DFT results

monoclinic ordered Zr0.25Ti1.75N in #8, +2% biaxial strain in the (001) plane / GGA-PBEsol / unit cell dimension a: 10.14 Å / b: 6.206 Å / unit-cell edge length c: 4.878 Å / ρ: 5.220 g/cm3 / average nearest-neighbor distance: 2.080 Å / smallest first-neighbour distance of zirconium: 2.182 Å
monoclinic Ta3S4 in #12, -1% uniaxial strain along [100] / GGA-PBE / unit cell dimension a: 13.45 Å / b: 3.252 Å / unit-cell edge length c: 6.094 Å / ρ: 9.130 g/cm3 / average nearest-neighbor distance: 2.480 Å / smallest first-neighbour distance of tantalum: 2.458 Å
orthorhombic Ru3Pt in #25, +0.8% uniaxial strain along [010] / GGA-PBEsol / unit cell dimension a: 2.709 Å / b: 4.338 Å / unit-cell edge length c: 4.688 Å / ρ: 15.02 g/cm3 / average nearest-neighbor distance: 2.663 Å / smallest first-neighbour distance of ruthenium: 2.655 Å
trigonal LiMo3Se6 in #164 / PBE+D3(BJ) / unit cell dimension a: 3.284 Å / unit-cell edge length c: 19.64 Å / ρ: 6.961 g/cm3 / average nearest-neighbor distance: 2.557 Å
tetragonal SrYFe2O5 in #139 / PBE+U / unit cell dimension a: 5.531 Å / unit-cell edge length c: 15.38 Å
Zr6FeTe2 in P-62m / r2SCAN meta-GGA / unit cell dimension a: 7.810 Å / unit-cell edge length c: 3.606 Å / ρ: 7.484 g/cm3 / average nearest-neighbor distance: 2.808 Å / smallest first-neighbour distance of zirconium: 2.591 Å / longest Zr–neighbour distance in the first coordination sphere: 3.606 Å [measured: a = 7.752, c = 3.626 Å (single crystal, single-crystal diffraction)]
monoclinic SbTaS4 in #8 / PBE+D3(BJ) / unit cell dimension a: 12.03 Å / b: 3.431 Å / unit-cell edge length c: 6.330 Å / ρ: 5.572 g/cm3 / average nearest-neighbor distance: 2.481 Å / angle β between the conventional lattice vectors a and c: 100.4 deg
cubic BaHfAl4 in #216, -1% biaxial strain in the (111) plane / GGA-PBE / unit cell dimension a: 7.959 Å / ρ: 5.584 g/cm3 / average nearest-neighbor distance: 2.953 Å / smallest first-neighbour distance of aluminum: 2.785 Å / longest Al–neighbour distance in the first coordination sphere: 2.855 Å / perpendicular strain ε⊥ along the (111) normal: 1.012 %
orthorhombic Lu4CoSn8 in #25, -0.5% biaxial strain in the (001) plane / r2SCAN meta-GGA / unit cell dimension a: 4.318 Å / b: 4.332 Å / unit-cell edge length c: 16.54 Å / ρ: 9.170 g/cm3 / average nearest-neighbor distance: 2.872 Å / smallest first-neighbour distance of tin: 2.417 Å
WMoZn12 in R-3m, -4.5% biaxial strain in the (0001) plane / GGA-PBE / unit cell dimension a: 5.195 Å / unit-cell edge length c: 27.30 Å / ρ: 8.308 g/cm3 / average nearest-neighbor distance: 2.596 Å / smallest first-neighbour distance of molybdenum: 2.598 Å / longest Mo–neighbour distance in the first coordination sphere: 2.724 Å
cubic ordered Mg0.75Zn0.25O in #221 / GGA-PBEsol / unit cell dimension a: 4.228 Å / ρ: 4.444 g/cm3 / average nearest-neighbor distance: 2.114 Å / smallest first-neighbour distance of oxygen: 2.114 Å / longest O–neighbour distance in the first coordination sphere: 2.114 Å
monoclinic Li2ZrO3 in C2/c, +3% biaxial strain in the (001) plane / GGA-PBE / unit cell dimension a: 5.610 Å / b: 9.349 Å / unit-cell edge length c: 5.449 Å / ρ: 3.904 g/cm3 / average nearest-neighbor distance: 2.092 Å / smallest first-neighbour distance of lithium: 2.060 Å [measured: Li2ZrO3 (C2/c): a = 5.422, b = 9.022, c = 5.419 Å (neutron powder diffraction, on the paper's own axes); unstrained Li2ZrO3 (C2/c): density = 4150 kg/m³, or 4.15 g/cm³ (298 K, theoretical density)]